Computed values

[r2SCAN meta-GGA] ordered In0.8Ga0.2As (R3m, no. 160): a-axis length = 4.260 Å, length of lattice vector c = 52.24 Å, ρ_calc = 5.483 g/cc, mean distance to the closest neighbouring atom = 2.585 Å
[DFT (PBEsol)] MgZn5S4Se2 (P3m1, no. 156), +1% biaxial strain in the (0001) plane: theoretical bandgap energy = 1.56 eV
[r2SCAN meta-GGA] Hf2ZrTiN4 (P-6m2, no. 187): density of electronic states g(E) within roughly 0.2 eV on either side of the Fermi level = 0.269 states/eV per atom
[HSE06 hybrid DFT] Zn4La (I4/mmm) (remark: doubtful: it includes the strain energy of another functional's geometry): ΔEf = -0.28 eV atom⁻¹ [expt.: Zn4La (Cmcm): formation enthalpy = -162 kJ/mol (powder, 298 K, solution calorimetry in liquid tin)]
[MACE-MPA-0 (machine-learned potential)] ordered Cd0.25Zn0.75O (P-4m2, no. 115): lowest ω_opt(Γ) (< 0 if imaginary) = 66.22 cm^-1
[WC] BeCuF4 (P21/c): maximum local spin moment = 0.728 Bohr magnetons
[mBEEF] Ta2Mn (I4/mmm, no. 139): atomic volume = 15.1 A^3/atom
[DFT (PBEsol)] NbWGe (P-62m, no. 189) (remark: without LO-TO splitting): highest phonon wavenumber at q = 0 (without LO–TO splitting) = 314 cm^-1